At the r²SCAN + spin-orbit coupling level, tetragonal barium hydride iodide (space group P4/nmm, tetragonal) shows a SOC-induced valence-band spin splitting of 0.00 meV, a coefficient α of the SOC-induced valence-band spin splitting of 0.00 eV Å, a spin-orbit-induced spin splitting in the conduction band of 0.00 meV and a spin-splitting parameter α of the conduction band of 0.00 eV Å.

At the r2SCAN level, orthorhombic BaPdGa3 (space group Cmcm, orthorhombic) shows a width of the hyperbolic frequency range of 0.00 eV and a mean imaginary part of the interband dielectric function from 800 to 2500 nm of 42.

At the r2SCAN level, tetragonal Er11In6Ge4 (space group I4/mmm, tetragonal) shows a mean Er Bader volume of 18.2 Å^3, a mean In Bader volume of 31.7 Å^3 and a mean Ge Bader volume of 32.2 Å^3.

At the r2SCAN level, orthorhombic La2CoAu (space group Amm2, orthorhombic) shows a calculated electronic band gap E_g with SOC included of 0.00 eV.

According to r2SCAN, cubic TiMnFeSn (space group F-43m, cubic) has a plasma energy ħω_p of 3.01 eV, a root mean square (RMS) electron velocity on the Fermi surface of 3.46 ×10⁵ m/s, a ρ_0λ product of 21.9 ×10⁻¹⁶ Ω m² and a transport spin polarization P_t of 70 %.

At the r2SCAN level, orthorhombic TiNb2B4 (space group Immm, orthorhombic) shows a resistivity–mean free path product along the worst axis of 19.9 ×10⁻¹⁶ Ω m².

According to r²SCAN+U, tetragonal Fr3MnF6 (space group I4/mmm, tetragonal) has a volume magnetization μ_0M of 0.21 T.

At the HSE06 level, BaCuP (space group P-6m2) shows a calculated band gap of 0.3 eV.

At the r2SCAN level, orthorhombic TiIrSi (space group Pnma, orthorhombic) shows a shear modulus G of 112 GPa, an elastic modulus of 288 GPa, a lateral contraction ratio ν of 0.29, a mass per unit volume of 10.3 g/cm3, an inverse volume compressibility of 224 GPa and a universal anisotropy index A^U of 0.09.

At the r²SCAN+rVV10 level, triclinic C11H12ClNO4S (space group P-1, triclinic) shows an occupation n_2p per C atom of 2.7, a normalized first moment of the occupied C 2p projected density of states about the VBM of -5.68 eV, an occupation n_1s per H atom of 0.6, a normalized first moment of the occupied H 1s projected density of states about the VBM of -5.90 eV, an occupation n_2p per O atom of 4.5 and a normalized first moment of the occupied O 2p projected density of states about the VBM of -4.58 eV.

According to r²SCAN shifted to the HSE06 gap, Ag3SeF (space group P21/c) has a refractive index for 589 nm light polarised parallel to the c-axis of 3.14, a refractive index n at 589 nm for polarisation normal to (100) of 3.29 and a refractive index along the b axis at 589 nm of 3.71.

According to r2SCAN, Y2Zn3Ge4 (space group Cmce) has an electric field gradient (EFG) V_zz at yttrium nuclei of 0.96 ×10²¹ V/m² and an Y-site field-gradient asymmetry parameter of 0.23.

According to HSE06, rhombohedral Rb2MnZr3O8 (space group R3m, rhombohedral) has a magnitude of the largest Mn magnetic moment within atomic spheres of 4.18 μ_B.

At the r2SCAN level, orthorhombic Ca2NbN3 (space group Cmce, orthorhombic) shows an effective mass of electrons along the crystallographic a axis of 0.35 m₀, an electron effective mass along [001] of 0.66 m₀ and a conduction-band effective mass along b of 1.9 m₀.

At the r2SCAN level, L12 hafnium trialuminide (space group Pm-3m, cubic) shows a reflectance at 450 nm of 50 %, a reflectance at 550 nm of 45 %, a reflectance at 633 nm of 49 % and a reflectance at 650 nm of 51 %.

According to r2SCAN, orthorhombic Ca2VO4Cl (space group Pbcm, orthorhombic) has a Cl NQCC (absolute value) of 8.80 MHz and a maximum chlorine nuclear quadrupole resonance (NQR) frequency of 4.45 MHz.

At the r²SCAN+rVV10 level, monoclinic In2NpBr4F2 (space group C2/m, monoclinic) shows a mean In Bader volume of 30.5 Å^3, a mean Np Bader volume of 18.5 Å^3, a mean Br Bader volume of 35.5 Å^3 and a mean F Bader volume of 16.4 Å^3.

According to r2SCAN, tetragonal Zr3Zn2Al (space group P4/mmm, tetragonal) has a DOS at E_F of 0.66 per eV per atom.

At the r2SCAN level, orthorhombic Ca5Pd6Ag (space group Immm, orthorhombic) shows an abs. cross section per particle volume (small sphere in water, 400–700 nm) of 34 μm²/μm³ and an abs. cross section per particle volume (small sphere in water, 700–1350 nm) of 5.7 μm²/μm³.

At the HSE06 level, Na2PbThSe4 (space group P2/m) shows a calculated direct gap E_g^dir of 2.32 eV, a calculated electronic band gap E_g with SOC included of 2.00 eV and a calculated spin-orbit-corrected direct band-gap energy of 2.28 eV.

At the r2SCAN level, orthorhombic HfCuAl (space group Imma, orthorhombic) shows a bulk modulus K of 136 GPa.

According to HSE06, BaPdPtO6 (space group P312) has a calculated band gap of 1.0 eV.

At the r2SCAN level, monoclinic La2PdPtCu (space group P21/m, monoclinic) shows an E_form of -0.8 eV/atom.

At the r2SCAN level, trigonal Tl2Cr2SnS6 (space group P-31m, trigonal) shows a hull distance of 1 meV/atom, a crystal binding energy relative to isolated atoms of 3.70 eV/atom, a mass per unit volume of 5.28 g/cm3 and a formation energy E_f calculated with spin–orbit coupling (SOC) of -0.748 eV/atom.

According to r2SCAN, Nb3Zn3N (space group Fd-3m) has an unscreened Drude plasma energy of 2.19 eV, a position of the lowest plasmon resonance of 16.40 eV, an α_s (opaque sample) of 45 %, a luminous transmittance T_lum for a 10 nm thin film of 22 % and a mean imaginary part of the interband dielectric function from 800 to 2500 nm of 37.

At the r2SCAN level, monoclinic Mg2Ir2Zn3 (space group C2/m, monoclinic) shows an unscreened Drude plasma energy of 4.28 eV, a minimum unscreened plasma energy over polarizations of 3.85 eV, a position of the lowest plasmon resonance of 14.22 eV, an α_s (opaque sample) of 46 %, a luminous transmittance T_lum for a 10 nm thin film of 24 % and a width of the hyperbolic frequency range of 0.00 eV.

At the r2SCAN level, orthorhombic Hf3ZrCo (space group Cmmm, orthorhombic) shows an electric field gradient (EFG) V_zz at zirconium nuclei of -5.10 ×10²¹ V/m², a Zr-site field-gradient asymmetry parameter of 0.07, a Zr NQCC (absolute value) of 21.7 MHz, a maximum zirconium nuclear quadrupole resonance (NQR) frequency of 6.51 MHz, an electric field gradient (EFG) V_zz at cobalt nuclei of -4.17 ×10²¹ V/m² and a Co-site field-gradient asymmetry parameter of 0.23.

According to r²SCAN+rVV10, trigonal CaPdCl6 (space group P-31c, trigonal) has an electric field gradient (EFG) V_zz at calcium nuclei of 1.69 ×10²¹ V/m², a Ca-site field-gradient asymmetry parameter of 0.00, a Ca NQCC (absolute value) of 1.67 MHz, a maximum calcium nuclear quadrupole resonance (NQR) frequency of 0.358 MHz, an electric field gradient (EFG) V_zz at chlorine nuclei of 26.9 ×10²¹ V/m² and a Cl-site field-gradient asymmetry parameter of 0.18.

At the r2SCAN level, Ca2Pd3Ga4Si (space group P-4m2) shows a real part of the relative permittivity at 633 nm of -9.5 and an imaginary permittivity ε″ at 633 nm of 12.

At the r²SCAN+rVV10 level, orthorhombic TaNi2Te2 (space group Pnma, orthorhombic) shows a first-neighbor distance r(Ni–Ni) of 2.38 Å, a shortest Ni–Te distance of 2.50 Å and a shortest Ni–Ta distance of 2.69 Å.

At the r2SCAN level, MgSO4·H2O (space group C2/c) shows a bulk modulus K of 58 GPa. Experimentally, it has a bulk modulus of 48.1 GPa (high-pressure XRD).

According to r²SCAN+U, monoclinic AgMn(PO4)2 (space group C2/m, monoclinic) has an electric field gradient (EFG) V_zz at phosphorus nuclei of -2.09 ×10²¹ V/m² and a P-site field-gradient asymmetry parameter of 0.05.